{"compound": "Li2BaCd2Ge2", "space_group": "R-3m", "system": "+2% uniaxial strain along [1-100], other dimensions held", "method": "GGA-PBEsol", "average nearest-neighbor distance [Å]": 2.815, "shortest Cd–neighbor distance in the first coordination shell [Å]": 2.704, "longest Cd–neighbour distance in the first coordination sphere [Å]": 2.841}
{"compound": "Cs₂KCoC₆N₆", "space_group": "Fm3̄m, cubic", "method": "PBEsol+DMFT", "maximum dynamically screened moment of a d shell in the paramagnetic state [Bohr magnetons]": 0.000, "maximum short-time (τ = 0) d-shell moment [Bohr magnetons]": 1.256}
{"compound": "CrPtF₆", "space_group": "P1̄, triclinic", "system": "ferromagnetic (001) sheets with alternating magnetization", "method": "SOGGA", "remark": "doubtful: it includes the strain energy of another functional's geometry", "ΔE vs. ferromagnetic start [meV per Cr atom]": 165.7}
{"compound": "InBi2Te4", "space_group": "R-3m", "system": "R-3m order with 40% unlike pairs", "method": "r2SCAN+D3(BJ)", "electronic density of states near the Fermi level (within about 0.4 eV) [states/eV per atom]": 0.320}
{"compound": "Ti₆Al₂PN", "space_group": "C2/m, monoclinic", "method": "r2SCAN+SOC", "electronic density of states near the Fermi level (within about 0.2 eV) [states/eV per atom]": 0.633}
{"compound": "C₅H₁₀N₂O₆", "space_group": "P2₁, monoclinic", "system": "at a pressure of 4 GPa", "method": "HSE06+D3(BJ)", "remark": "doubtful: the cell isn't fully relaxed", "computed band gap [eV]": 6.54}
{"compound": "Pb₃V₂O₇", "space_group": "I4/mmm, tetragonal", "method": "PET-OMat-S (machine-learned potential)", "average volume per atom [Å³/atom]": 13.7}
{"compound": "NiAl₂B₂", "space_group": "P4/mbm, tetragonal", "method": "GGA-PBEsol", "remark": "doubtful", "C33 [GPa]": 338.3}
{"compound": "Yb₄SiSe₃", "space_group": "I4/mmm, tetragonal", "method": "GGA-PBEsol", "remark": "doubtful", "electronic density of states near the Fermi level (within about 0.2 eV) [states/eV per atom]": 3.685}
{"compound": "PdGaF₆", "space_group": "C2/m, monoclinic", "method": "r2SCAN+rVV10", "mean distance between the gallium site and the 6 closest atoms [Å]": 1.913}
{"compound": "CdGeCl₆", "space_group": "R3̄, rhombohedral", "system": "keeping the CdSnCl₆ lattice", "method": "HSE", "C33 [GPa]": 44.15, "C44 [GPa]": 7.63, "Voigt-Reuss-Hill Poisson ratio ν_VRH": 0.261, "polycrystalline P-wave velocity [km s⁻¹]": 2.942, "polycrystalline shear wave velocity [km s⁻¹]": 1.674, "Debye characteristic temperature from elastic data [K]": 187.9}
{"compound": "YRu", "space_group": "P6₃/mmc, hexagonal", "method": "RPA@r2SCAN", "ΔHf [eV per atom]": -0.19}
{"compound": "In4BP5", "space_group": "I-4m2", "method": "GGA-PBEsol", "C33 [GPa]": 122.4, "C44 [GPa]": 42.34, "Voigt-Reuss-Hill Poisson ratio ν_VRH": 0.302, "empirical Vickers hardness estimate [GPa]": 5.233, "polycrystalline P-wave velocity [km s⁻¹]": 5.112, "polycrystalline shear wave velocity [km s⁻¹]": 2.721}
{"compound": "pyrochlore Lu₂V₂O₇", "system": "ferromagnetically ordered", "method": "vdW-DF", "magnetic moment per atom [μB/atom]": 0.18, "experiment": "Lu2V2O7 (Fd-3m): net moment 0.176 μB/atom (at 5 K, by magnetisation measurements, on a polycrystal)"}
{"compound": "nickel thiogallate", "space_group": "C2/m, monoclinic", "method": "rev-vdW-DF2", "average volume per atom [Å³/atom]": 19.4}
{"compound": "Li₈SnGeO₈", "space_group": "Amm2, orthorhombic", "system": "+4.5% shear, axes [010] and [001]", "method": "DD-RSH-CAM", "E_onset (α = 10 μm⁻¹) [eV]": 7.431, "reflectance at 589 nm [%]": 5.289, "n at 589 nm": 1.597, "extinction coefficient at 589 nm": 0.000, "n at 193 nm": 1.778, "extinction coefficient at 193 nm": 0.000}
{"compound": "CoPtNiSi6", "space_group": "P3m1", "method": "GGA-PBEsol", "ΔHf [eV per atom]": -0.52}
{"compound": "Ga₂AlAs₂P", "space_group": "P3m1, trigonal", "method": "GGA-PBEsol", "average volume per atom [Å³/atom]": 21.9}
{"compound": "Ti₄GaC₂S", "space_group": "P6̄m2, hexagonal", "method": "GGA-PBEsol", "lowest Γ-point phonon frequency excluding acoustic modes (imaginary reported as negative) [cm-1]": 106.6}
{"compound": "chalcopyrite cadmium germanium diarsenide", "system": "at a pressure of 0.5 GPa", "method": "LAK", "computed direct band gap [eV]": 0.183, "experiment": "CdGeAs2 (I-42d) at ambient pressure: band gap 0.53 eV (0 K)"}
{"compound": "CuV₃O₈", "space_group": "C2/m, monoclinic", "system": "-1% equibiaxial strain in (010)", "method": "HSE", "remark": "doubtful", "computed band gap [eV]": 2.32}
{"compound": "Lu2MoWN6", "space_group": "R3", "method": "mBEEF", "E_onset (α = 10 μm⁻¹) [eV]": 1.976, "reflectance at 589 nm [%]": 41.86, "n at 589 nm": 4.484, "extinction coefficient at 589 nm": 0.880, "n at 193 nm": 2.335, "extinction coefficient at 193 nm": 1.512}
{"compound": "PdNi₃Au₃In₃", "space_group": "P3m1, trigonal", "method": "PET-OMat-S (machine-learned potential)", "lowest Γ-point phonon frequency excluding acoustic modes (imaginary reported as negative) [cm-1]": 42.33}
{"compound": "AgSn", "space_group": "R3̄m, rhombohedral", "method": "DFT-LDA", "electronic density of states near the Fermi level (within about 0.2 eV) [states/eV per atom]": 0.317, "Fermi-surface average of vF [10⁵ m/s]": 13.08, "E − E(CsCl-type) [meV/atom]": -60.51}